First-principles data

DFT-PBEsol gives rhombohedral ordered Ge₀.₃Si₀.₇ [R3m, #160] (ε_biax = +0.75% in the (0001) plane) an average volume per atom of 21 Å³ per atom.
DFT-PBEsol gives rhombohedral In₄SSb₄Zn [R3m, #160] a wavenumber of the lowest-lying optical phonon at the Brillouin zone centre (negative if imaginary) of 20.34 cm-1.
DFT (LDA) gives orthorhombic ordered Cd₀.₂₅Zn₀.₇₅S [Amm2, #38] a calculated electronic band gap of 1.6 eV. When Cd0.25Zn0.75S (alloy, P63mc) is measured, the band gap is 3.2 eV (film, optical absorption).
DFT (r2SCAN) predicts that orthorhombic Rh₂Ta [Cmcm, #63] (-3.6% biaxial strain in (010), no Poisson relaxation) has a wavenumber of the lowest-lying optical phonon at the Brillouin zone centre (negative if imaginary) of 107.5 cm-1.